MnMo4 (R-3m) was studied in r2SCAN (remark: not the ground state), where its calculated band gap equals 0.00 eV.
Cs2KInI4 (P2/m) was studied in WC+SOC, where its calculated band gap equals 2.69 eV.
Within HISS, tetragonal GeMg4Se5 (I4/m, no. 87) is found to have a calculated band gap of 1.69 eV.
trigonal PtS6TiZr (P3m1, no. 156) was studied in HSE06+D3(BJ), where its calculated band gap equals 0.60 eV.
Cu3ScAl2O6 (C2/m) was studied in PBE0, where its calculated band gap equals 4.30 eV.
Within HSE06, orthorhombic Ag3PS4 (Pmn21, no. 31) ((001) plane strained biaxially by +1.5%) is found to have a calculated band gap of 2.19 eV. Experimentally, unstrained Ag3PS4 (Pmn21) has a band gap of 2.43 eV (powder, diffuse reflectance).
Within HSE06@PBE, elpasolite Cl6Cs2LiLu is found to have a calculated band gap of 6.81 eV.
Within HLE17, monoclinic Cd4OS3 (Cm, no. 8) is found to have a calculated band gap of 1.37 eV.